Au₂BrI [P4̄2₁m], at a pressure of 2 GPa / DFT (LDA) (remark: without LO-TO splitting) / highest zone-center phonon: 240 cm⁻¹
CoIr₃Sb₄TeSe₃ [R3] / DFT (PBEsol) / volume: 19.8 Å³ per atom
InAl₂P₂As [P3m1] / DFT (r2SCAN) / electron effective mass: 0.34 electron masses
InGeCrF₆ [P3] / DFT (LDA) (remark: doubtful) / hole mass (harmonic mean over directions): 6.312 m_e
calcite-type GaBO₃, [0001] axis strained uniaxially by -1.6% / DFT (PBEsol) / volume: 8.5 Å³ per atom; vs expt.: unstrained GaBO3 (R-3c): volume = 8.53 Å³/atom (100 K, diffraction)
CuAu₂SbSe₄ [I4̄] / PET-OMat-S (machine-learned potential) (remark: doubtful: the cell and its end members may not have kept one structure) / energy of mixing from Cu3SbSe4 and Au3SbSe4 in the I-42m structure: 4.540 meV/atom
intermetallic Co₂FeGa [P4/mmm] / DFT (r2SCAN) / lattice constant a: 3.988 Å / lattice constant c: 2.886 Å / density: 8.808 g/cm³ / mean distance to the nearest neighbour: 2.461 Å / mean distance from Co to its 8 nearest neighbours: 2.461 Å
L12 TiIr3 [Pm-3m], +2% biaxial strain in the (001) plane, other dimensions held / DFT (r2SCAN) / computed band gap: 0.00 eV
K2Sb2SSe3 [P1] / LAK / computed band gap: 1.54 eV
AlB₄N₅ [R3m] / PBEsol+D4 / formation energy: -1.19 eV per atom
intermetallic NbPt [P4/nmm], using the WPt cell parameters / DFT (PBEsol) / resistivity times mean free path, ρλ (in the basal plane): 7.577 10⁻¹⁶ Ω m² / resistivity times mean free path, ρλ (along c): 12.00 10⁻¹⁶ Ω m²
cadmium arsenide (CdAs₂) [I4₁22], [001] axis strained uniaxially by -1.6% / DFT (LDA) / volume: 23.8 Å³ per atom